DFT results

compound	space group	system	functional	remark	result	expt.
Pt3Rh2	I4/mmm	-	DFT-r2SCAN	-	atomic volume 15 A^3/atom	-
Ti4LiN4	I4/m	-	r²SCAN+rVV10	-	formation enthalpy -1.7 eV per atom	-
pyrochlore Ti2Sm2O7	-	-	a search for surface states (r²SCAN)	4f levels left out	calculated in-gap extent of unoccupied surface states below the bulk CBM 0.00 eV; calculated extent of occupied surface states into the band gap 0.28 eV; calculated total extent of surface states into the band gap 0.28 eV	-
ordered ZnSe0.9375S0.0625	Cm	(021) facet	DFT-r2SCAN	-	surface formation energy 0.4 J m-2	-
BiOS	Cmce	(100) surface	r²SCAN+rVV10	-	surface formation energy 0.6 J m-2	-
Nb2TiC2	R-3m	(0001) facet	DFT-r2SCAN	-	surface formation energy 2.7 J m-2	-
CdSb4Te7	P-3m1	-	HSE06+D3	-	calculated minimum vertical gap between the valence and conduction bands 0.30 eV; bandgap calculated with spin–orbit coupling (SOC) 0.06 eV; crystallographic density D_x 6.94 g/cm³; signed distance to the hull of all other phases (positive above) 9 meV/atom	-
orthorhombic Mo3Al2O12	-	-	DFT-HSE06	-	calculated minimum vertical gap between the valence and conduction bands 5.34 eV; bandgap calculated with spin–orbit coupling (SOC) 5.28 eV	-
Be2MnSi	R3m	(10-11) facet	DFT-PBEsol	-	surface formation energy 1.8 J m-2	-
HfO2	Pca21	(110) surface	r²SCAN+rVV10	-	surface formation energy 2.0 J m-2	-
In5Ba2P5	Pnma	-	r²SCAN+rVV10	-	atomic volume 26 A^3/atom	volume 26.16 Å³/atom (293 K, diffraction)
AlBi2S4Cl	C2/m	-	HSE06+D3	-	atomic volume 21 A^3/atom	-
marcasite-type RuP2	-	-	DFT-HSE06	-	calculated E_g 1.1 eV	optical gap 1.0 eV (ceramic, 298 K, approximate, sintered, diffuse reflectance)
Fe2Mn3Si3	P63/mcm	(0001) facet	RPBE	-	DFT-RPBE adsorption energy E_ad of molecularly adsorbed H2O -0.53 eV	-
Mg2GdCa	P4/mmm	(103) facet	r²SCAN+rVV10	-	work function φ 3.3 eV	-
PbLi2SiO4	I-42m	(101) facet	DFT-r2SCAN	-	ΔE_ads(H2O) at a metal/metalloid cation site -1.18 eV; ΔE_ads(NH3) at a metal/metalloid cation site -0.86 eV; cation-site adsorption energy of H2O relative to that of NH3 -0.32 eV	-